Computed values

Compound  Symmetry  Case  Theory  Result  experiment
BeHg2SeTe2  Imm2  -  revPBE0  calculated smallest direct gap 1.451 eV  -
PbSnMgSe$_{3}$  P2$_{1}$/m  -  SOGGA  calculated smallest direct gap 0.713 eV  -
Mg4SnSiO8  P3m1  -  DD-r2SCANH  calculated smallest direct gap 6.559 eV; median ħω of optical transitions 14.64 eV  -
C$_{8}$H$_{4}$N$_{2}$  P2$_{1}$/c  -  HSE06+D3  calculated smallest direct gap 4.346 eV  -
NaAg2InCl6  R3  -  hybrid DFT (HSE06)  calculated smallest direct gap 3.273 eV  -
C2H9N4O4P  Cc  -  r2SCAN+rVV10  calculated smallest direct gap 5.434 eV  -
Cu2CdSiS4  Pmn21  -  PBEsol0  calculated smallest direct gap 2.979 eV  optical gap 2.52 eV (at an unstated temperature, by diffuse reflectance spectroscopy)
CS$_{2}$  P4$_{2}$/mnm  at 1.5 GPa  r2SCAN0  calculated smallest direct gap 4.275 eV  -